## ordered PbS0.5Se0.5 (P4/mmm, no. 123), (110) surface, 12.0 Å slab
PBEsol results
CBM depth below vacuum: 3.52 eV

## W3SeS5, nanosheet
HSE06 results
remark: doubtful
CBM depth below vacuum: 3.87 eV

## Ga2In3P4As (R3m, no. 160), (11-20) surface, 8.2 Å slab
LDA results
CBM depth below vacuum: 4.00 eV

## ZnSe, (110) surface, 6.1 Å slab
AM05 results
CBM depth below vacuum: 3.58 eV
observed: electron affinity 4.12 eV ((110) face, photoemission ionisation energy minus band gap)

## Al2GaAs3 (Imm2, no. 44), (100) surface, 10.2 Å slab
PBE+D3(BJ) results
CBM depth below vacuum: 4.35 eV

## 3C-SiC (F-43m, no. 216), (110) surface, H-terminated 10.8 Å slab
PBE results
CBM depth below vacuum: 3.26 eV

## MoWS2O2, nanosheet
PBEsol results
CBM depth below vacuum: 4.28 eV

## SnSi5 (P3m1), (11-20) surface, 8.0 Å film, hydrogen-capped
PBE results
CBM depth below vacuum: 3.51 eV

## Ga2InSe3, nanosheet
LDA results
remark: doubtful
CBM depth below vacuum: 4.36 eV

## 4H-PbI2 (P63mc), sheet, 2 layers
r2SCAN+D3(BJ) results
CBM depth below vacuum: 3.72 eV

## NbYO4 (P2/c, no. 13), (001) surface, 8.0 Å slab
PBE results
CBM depth below vacuum: 3.61 eV

## MgO, (110) surface, 10.5 Å slab
PBE results
CBM depth below vacuum: 2.61 eV
observed: MgO (Fm-3m): electron affinity 0.85 eV

## PbGeSe2, nanosheet
rSCAN results
remark: doubtful
CBM depth below vacuum: 3.81 eV

## stishovite (SiO2), (001) surface, 8.1 Å slab
PBE results
CBM depth below vacuum: 4.37 eV
observed: SiO2 (phase not stated): electron affinity 0.9 eV

## wurtzite ZnS (P6_3mc, no. 186), (11-20) surface, 5.8 Å slab
WC results
CBM depth below vacuum: 3.61 eV
observed: ZnS (phase not stated): electron affinity 3.9 eV (300 K)

## B2NP (R3m, no. 160), (11-20) surface, 8.7 Å slab
PBEsol results
CBM depth below vacuum: 4.71 eV

## zinc-blende InSb (F-43m), (110) surface, 9.2 Å film
r²SCAN results
CBM depth below vacuum: 3.80 eV
observed: electron affinity 4.59 eV (single crystal, (110) face, photoelectric threshold minus gap)

## MgZnO2 (Pmn21), (100) surface, 9.9 Å film
PBE+D3 results
CBM depth below vacuum: 3.85 eV

## SnS (Pnma, no. 62), (010) surface, 8.0 Å slab
HSE03 results
CBM depth below vacuum: 3.92 eV
observed: SnS (Pnma): electron affinity 3.65 eV (single crystal, 300 K, XPS and IPES)

## rock salt AgCl, (001) surface, 14.0 Å slab
HSE06@PBE results
CBM depth below vacuum: 4.18 eV
observed: AgCl (Fm-3m): electron affinity 3 eV

## ferroelectric orthorhombic HfO2, (100) surface, 10.4 Å slab
PBE results
CBM depth below vacuum: 2.92 eV
observed: HfO2 (phase not stated): electron affinity 2.7 eV

## BiZn (Pbca, no. 61), (001) surface, 8.2 Å slab
LDA results
CBM depth below vacuum: 4.24 eV

## ordered Mg0.5Hg0.5Se (R3m, no. 160), (11-20) surface, 10.7 Å slab
PBEsol results
CBM depth below vacuum: 4.54 eV

## ZnMgSSe (P3m1, no. 156), (11-20) surface, 6.1 Å slab
SCAN results
CBM depth below vacuum: 3.17 eV